formula  symmetry  experimental value  theory  cell volume per atom [Å^3/atom]
Fe2Co3ZnO8  Imm2  -  MACE-MPA-0 (machine-learned potential)  11
sinoite (Si2N2O)  -  volume 11.70 Å³/atom (diffraction)  PET-OMat-S (machine-learned potential)  12
MgScGaC2  P-4m2  -  rSCAN  14
CsSbWO6  Imma  -  PBEsol  15
Cd2Zn2PbGeO8  Pmm2  -  PBE  13
Hf2TiN3  P-3m1  -  PET-OMAD-S (machine-learned potential)  11
InGa2Al3As3P3  P1  -  PET-OMAD-S (machine-learned potential)  22
SnSiGe2  P3m1  -  PBE  26